DFT results

ordered In0.5Al0.5P0.5Sb0.5(11-20) (space group P3m1, No. 156), 6.4 Å thick / r2SCAN+D3(BJ) (remark: doubtful: it includes the strain energy of another functional's geometry) / surface energy: 0.5 J/m2
α-Hg2MoO4 (space group C2/c) / r2SCAN+rVV10 / hole mass (harmonic mean over directions): 0.558 m_e
KH (space group Fm-3m), (001) surface, 11.2 Å film / optB88-vdW / surface energy: 0.3 J/m2
WS2, neutral S antisite on the W site in a sheet, supercell size: 36 atoms / DFT (PBE) / electron affinity: 4.8 eV
TiMoSi2, thin film exposing the (100) face, approximately 8 Å thick, indexed in the ordered unit cell, with Ta on the outermost Ti sites / DFT (PBE) / density of states within about 0.2 eV of the Fermi level: 0.601 states/eV per atom
Mg3SnSe4 (space group Pm-3m, No. 221) / MACE-MPA-0 (machine-learned potential) / volume: 23 Å³/atom
CoNiGeSi(010) (space group P21/m, No. 11), 9.7 Å thick / DFT (PBE) (remark: doubtful: it includes the strain energy of another functional's geometry) / surface energy: 1.9 J/m2
Bi3SbTe6, sheet / DFT (r2SCAN) / electron affinity: 4.3 eV
AuCrS2 (space group R-3m, No. 166), neutral Cr antisite on the Au site, supercell size: 32 atoms / LAK / net spin moment of the cell: 5 μB / largest spin moment on one atom: 4.126 μB
NiAl, thin film exposing the (110) face, approximately 8 Å thick, with Si on the outermost Al sites / vdW-DF / density of states within about 0.2 eV of the Fermi level: 0.449 states/eV per atom
ordered LiZnP0.5As0.5 (space group R3m, No. 160), neutral Li antisite on the Zn site (10-fold site), +1.2% equibiaxial strain in (0001) ∥ cubic {111}, supercell size: 24 atoms, pure elemental reservoirs / PET-OMat-S (machine-learned potential) / formation energy: -0.3 eV
Ga6AsN5 (space group P31m) / PW91 / energy of mixing from GaN and GaAs in the P63mc structure: 137.5 meV/atom
Co2Al3 (space group C2/m, No. 12) / EAM (force field) / bulk modulus: 95 GPa
ordered Sn0.5Ge0.5Se (space group P21/m, No. 11), 2D slab, 2L / DFT-LDA / mean electron effective mass: 0.18 m_e
ZnTe (space group P6422, No. 181) / hybrid DFT (HSE06) / theoretical band gap: 1.3 eV; vs experiment: ZnTe (F-43m): band gap = 2.39 eV (2 K)
ordered Sc0.5In0.5N (space group R-3m, No. 166) / DFT (PBE) / elastic constant C13: 88.18 GPa / elastic constant C33: 339.4 GPa / elastic constant C44: 76.32 GPa / Poisson's ratio (Hill average): 0.264 / longitudinal speed of sound in a polycrystal: 7.010 km/s / transverse speed of sound in a polycrystal: 3.969 km/s
IrPtGeSi(100) (space group Pmn21, No. 31), 3.6 Å thick / DFT (r2SCAN) / mean distance to the nearest neighbour: 2.373 Å / distance between the film's outermost nuclei: 2.956 Å / shortest distance between two atoms: 2.322 Å
NiFe(10-10) (space group R-3m, No. 166), 4.3 Å thick / DFT-LDA / net magnetic moment: 1.7 μB/atom
BiOBr, 2D slab / DFT-LDA / ionization energy: 7.5 eV
NiO (space group R-3m, No. 166), Cu dopant on a Ni site, 1/14 substitution / DFT (PBE) / net spin moment of the cell: 1.002 μB / largest spin moment on one atom: 1.347 μB
rock-salt CaS(001) (space group Fm-3m, No. 225), 11.3 Å thick / DFT (PBEsol) / mean distance to the nearest neighbour: 2.790 Å / distance between the film's outermost nuclei: 8.518 Å / shortest distance between two atoms: 2.760 Å
Au2SO4 (space group Fddd, No. 70), 2D slab, layer number N = 1 / MACE-MPA-0+D3(BJ) (machine-learned potential) / formation energy: -0.7 eV/atom
Ta4N5 (space group I4/m) / SevenNet-0 (machine-learned potential) / formation energy: -1.2 eV/atom
VCr (space group Pm-3m, No. 221) / PW91 / density of states within about 0.4 eV of the Fermi level: 0.894 states/eV per atom